Computed values

crystal	symmetry	case	theory	remark	result	measured
Mg2TiCd	P4/mmm	-	PBEsol+SOC	-	DOS near EF (about ±0.2 eV) 0.979 states/eV per atom; mean magnitude of the group velocity on the Fermi surface 3.005 10⁵ m/s	-
ZrSnS2Se2	Cm	-	rVV10	-	DOS near EF (about ±0.2 eV) 0.220 states/eV per atom	-
Hf₂CoPd₃Ge₃	Amm2	-	SOGGA	-	DOS near EF (about ±0.2 eV) 0.579 states/eV per atom	-
hexagonal niobium diboride	-	+1.2% biaxial strain in the (10-10) plane	HSE12s	-	DOS near EF (about ±0.2 eV) 0.296 states/eV per atom; mean magnitude of the group velocity on the Fermi surface 9.771 10⁵ m/s	-
CaBi2NbO6	R3	-	r2SCAN meta-GGA	-	DOS near EF (about ±0.2 eV) 0.211 states/eV per atom	-
cobalt	Pm3̄n	-	LAK	-	DOS near EF (about ±0.2 eV) 0.949 states/eV per atom; electron spin polarization in an energy window around EF -74.40 %; largest on-site spin moment 1.978 μ_B	Co (P63/mmc): ordered moment 1.71 μB (powder, for Co)
ordered PtSn₀.₅Si₀.₅	P2₁/m	-	r²SCAN-L	-	DOS near EF (about ±0.2 eV) 0.325 states/eV per atom	-
tungsten carbide	P4/nmm	-	DFT (PBEsol)	-	DOS near EF (about ±0.2 eV) 0.452 states/eV per atom; mean magnitude of the group velocity on the Fermi surface 7.499 10⁵ m/s	-
β-Cr2N	P-31m	at 4 GPa	LAK	-	DOS near EF (about ±0.2 eV) 0.980 states/eV per atom	-
La₂MnAlO₆	P4/mmm	-	LAK	-	DOS near EF (about ±0.2 eV) 0.156 states/eV per atom; electron spin polarization in an energy window around EF 100 %; largest on-site spin moment 3.712 μ_B	-
In5P2Sb3	Immm	+3.38% shear strain between [100] and [001]	mBEEF	-	DOS near EF (about ±0.2 eV) 0.515 states/eV per atom	-
Pb₃Ge₅	R3m	-	mBEEF	-	DOS near EF (about ±0.2 eV) 0.347 states/eV per atom	-
Ba2Ag4Sn3P	P-4m2	-	TPSS	-	DOS near EF (about ±0.2 eV) 0.440 states/eV per atom	-
TiTaFeCo	F4̄3m	-3% biaxial strain in the (001) plane	r2SCAN meta-GGA	-	DOS near EF (about ±0.2 eV) 0.613 states/eV per atom; mean magnitude of the group velocity on the Fermi surface 3.358 10⁵ m/s; electron spin polarization in an energy window around EF 61.03 %; largest on-site spin moment 1.353 μ_B	-
La₄IrSeS₂	P2/m	+2.4% uniaxial strain along [001], other dimensions held	r2SCAN meta-GGA	-	DOS near EF (about ±0.2 eV) 0.667 states/eV per atom; E(ε) − E(0) 4.663 meV atom⁻¹; uniaxial tensile stress (negative in compression) 2.383 GPa	-
Cd₄Pd₂GaAl	P6̄m2	-1.2% biaxial strain in the (0001) plane	r²SCAN+rVV10	-	DOS near EF (about ±0.2 eV) 0.200 states/eV per atom	-
LiHf2Cl6	P-31m	-	DFT (PBEsol)	-	DOS near EF (about ±0.2 eV) 0.757 states/eV per atom	-
PtP₂O₂	R3̄m	-	DFT-LDA	-	DOS near EF (about ±0.2 eV) 0.244 states/eV per atom	-
Sc₂AuIn	P4/mmm	-	r2SCAN meta-GGA	-	DOS near EF (about ±0.2 eV) 0.632 states/eV per atom; mean magnitude of the group velocity on the Fermi surface 4.130 10⁵ m/s	-
TiTa2C	Cmmm	-	r2SCAN meta-GGA	-	DOS near EF (about ±0.2 eV) 0.561 states/eV per atom; mean magnitude of the group velocity on the Fermi surface 3.416 10⁵ m/s	-
LuNi₂	Fd3̄m	on the lattice of ScNi2	AM05	-	DOS near EF (about ±0.2 eV) 0.541 states/eV per atom; largest on-site spin moment 0.000 μ_B	-
Y₄AlP₅	I4/m	-	r2SCAN meta-GGA	-	DOS near EF (about ±0.2 eV) 0.055 states/eV per atom	-
Au₅Zn₃	P4/mmm	at 20 GPa	r²SCAN+D3(BJ)+SOC	-	DOS near EF (about ±0.2 eV) 0.212 states/eV per atom	-
ScRu₂	Fd3̄m	-	vdW-DF-cx	-	DOS near EF (about ±0.2 eV) 1.040 states/eV per atom	-
ordered MnSe₀.₇₅S₀.₂₅	P4̄3m	-	DFT (PBEsol)	not the ground state	DOS near EF (about ±0.2 eV) 0.546 states/eV per atom; electron spin polarization in an energy window around EF -42.94 %; shear modulus (VRH average) 13.33 GPa; Hill Young's modulus EH 35.68 GPa; second-order elastic constant C11 47.47 GPa; second-order elastic constant C12 31.53 GPa	-
Ni₃Pt₄Cu	P4/mmm	+3% uniaxial strain along [001], other dimensions held	DFT (PBEsol)	-	DOS near EF (about ±0.2 eV) 1.395 states/eV per atom; electron spin polarization in an energy window around EF -47.52 %; largest on-site spin moment 0.718 μ_B; magnetocrystalline anisotropy per atom (positive favours an easy axis over an easy plane) 0.179 meV atom⁻¹; K_MCA (> 0 for an easy axis) 2.157 MJ/m³; local orbital moment on the most magnetic species 0.020 μ_B	-
LaCdGa	P6₃/mmc	-	OFR2	-	DOS near EF (about ±0.2 eV) 0.630 states/eV per atom	-
Cd₄S₃	R3̄m	-	r2SCAN meta-GGA	-	DOS near EF (about ±0.2 eV) 0.126 states/eV per atom	-
ordered Ta₀.₅Nb₀.₅Rh₃	P4/mmm	-4.5% biaxial strain in the (001) plane	HSE06 hybrid DFT	-	DOS near EF (about ±0.2 eV) 0.313 states/eV per atom	-
Cr2W5	C2/m	+2.4% biaxial strain in the (010) plane	DFT (PBEsol)	-	DOS near EF (about ±0.2 eV) 0.570 states/eV per atom; E(ε) − E(0) 28.71 meV atom⁻¹; average of the two in-plane principal stresses (tension taken as positive) 12.92 GPa	-
NdAlSi₂	P3̄m1	-	r2SCAN meta-GGA	-	DOS near EF (about ±0.2 eV) 0.755 states/eV per atom; electron spin polarization in an energy window around EF 61.58 %; largest on-site spin moment 3.194 μ_B	-
La₃Ni₂N₃P₂	I4/mmm	-	PBEsol+SOC	-	DOS near EF (about ±0.2 eV) 0.321 states/eV per atom	-